Calculated properties

PBE predicts that α-CoSO4 (under 3 GPa pressure) has a longest distance from O to its first shell of neighbours of 1.514 Å and a change in volume of -4.204 %.

HSE06 predicts that trigonal WMoSe3Te in #156 ([0001] axis strained uniaxially by -2.4%) has a computed band gap of 0.9 eV.

PBE predicts that an isolated sheet of HfSnS2Se2 has a formation energy of -0.9 eV per atom.

PBE gives monoclinic YNbPtZn in #6 ((001)-plane biaxial strain: -1%) a density of states within about 0.2 eV of the Fermi level of 0.930 states/eV per atom, a mean Fermi velocity of 2.332 10⁵ m/s, an energy relative to the unstrained cell of 1.800 meV/atom and a mean in-plane stress, positive in tension of -1.335 GPa.

TASK gives cubic Y2CdSe4 in #227 (under 2 GPa pressure) a hole mass (harmonic mean over directions) of 0.464 m_e.

r2SCAN+D3(BJ)-ATM predicts that rhombohedral KCd4As3 in #166 (remark: doubtful: it includes the strain energy of another functional's geometry) has a formation energy of -0.3 eV per atom.

PBE predicts that a sheet of W2ZrS3Se3 has a computed smallest direct gap of 0.506 eV.

MACE-MPA-0 (machine-learned potential) predicts that tetragonal LiBiHf2O6 in #121 (remark: without LO-TO splitting) has a highest zone-center phonon frequency of 799 cm⁻¹.

r2SCAN gives monoclinic Ag2TaNbO6 in #5 a hole mass (harmonic mean over directions) of 1.344 m_e.

PBEsol gives hexagonal LiRu3Si2 in #191 (at the lattice parameters of YRu3Si2) a mean distance to the nearest neighbour of 2.534 Å and a mean distance from the Li site to its 20 nearest neighbours of 3.286 Å.

GW (G0W0@PBE) predicts that rock-salt RbBr in Fm-3m (-1.5% biaxial strain in the (110) plane) has a computed smallest direct gap of 6.635 eV. Experimentally, unstrained RbBr (Fm-3m) has a band gap of 7.5 eV (at an uncertain temperature).

PET-MAD-S 1.6 (machine-learned potential) gives orthorhombic Al2GaP3 in #44 a volume of 20 Å³ per atom.

LDA gives VSbO5 in Amm2 (+2.25% shear strain between [001] and [010]) an energy relative to the unstrained cell of 0.174 meV/atom and a shear stress of 0.435 GPa.

Tersoff (force field) gives Ge3Si5 in Amm2 (-0.8% uniaxial strain along [010]) an energy relative to the unstrained cell of 0.595 meV/atom and a uniaxial stress, positive in tension of -1.142 GPa.

optB88-vdW predicts that trigonal TiMo3Se3Te5 in #156 has a computed band gap of 0.0 eV.

r2SCAN predicts that monoclinic SnSSe in #9 ([010] axis strained uniaxially by +1.6%) has a volume of 31 Å³ per atom.

SCAN predicts that rhombohedral K4ZnP2 in #166 (applied [0001]–[1-100] shear of +1.5%) has an energy relative to the unstrained cell of 0.131 meV/atom and a shear stress of 0.074 GPa.

PBEsol gives orthorhombic ZrGe3O8 in #21 a longest distance from Zr to its first shell of neighbours of 2.082 Å.

PBE predicts that CrNbF6 in I4/mmm (+4.5% biaxial strain in the (001) plane, other dimensions held) has a largest spin moment on one atom of 3.719 μB, an energy relative to the unstrained cell of 41.85 meV/atom and a mean in-plane stress, positive in tension of 7.741 GPa.

PBE gives rhombohedral Ta3MoO6 in #146 a density of states within about 0.2 eV of the Fermi level of 0.535 states/eV per atom.

rev-vdW-DF2 predicts that Ti2CTe2 in I4/mmm (on the lattice of Hf2CTe2) has a density of states within about 0.2 eV of the Fermi level of 0.961 states/eV per atom, a spin polarisation near the Fermi level of 23.76 % and a largest spin moment on one atom of 0.098 μB.

HSE06@PBE gives LaYAl2Se6 in R32 a computed smallest direct gap of 1.488 eV.

PBE+D3(BJ) gives CuAlF4 in Cmmm (at 1 GPa) a lowest optical phonon at the zone centre (negative if imaginary) of -42.91 cm⁻¹.

rev-vdW-DF2 predicts that monoclinic PbSnSSe in #6 ((001)-plane biaxial strain: -1%) has a computed smallest direct gap of 0.855 eV.

PBEsol gives orthorhombic In2Ga2AlAs5 in #44 ((001)-plane biaxial strain: +1.2%) a volume of 25 Å³ per atom.

PBE+SOC gives a sheet of BiSbSTe2 (+1% biaxial strain in its plane) an electron affinity of 4.9 eV.

PET-MAD-S 1.6 (machine-learned potential) gives TaVRe in Imma (+2% uniaxial strain along [001]) an energy relative to the unstrained cell of 2.852 meV/atom and a uniaxial stress, positive in tension of 3.151 GPa.

GFN1-xTB (tight binding) gives an isolated sheet of Zr2TaNbS4Se4 a density of states within about 0.2 eV of the Fermi level of 1.028 states/eV per atom.

PBE predicts that orthorhombic Cs2Mn3GeP4 in #21 has a volume of 23 Å³ per atom.

GW (G0W0@PBE) gives hexagonal Na3Cl2Br in #187 a computed smallest direct gap of 6.487 eV.

WC gives Cd2Re2O7 in Fd-3m a formation energy of -1.5 eV per atom.

PET-MAD-S 1.6 (machine-learned potential) predicts that NaAlSi in P4/nmm (-0.75% uniaxial strain along [001]) (remark: without LO-TO splitting) has a highest zone-center phonon frequency of 400 cm⁻¹.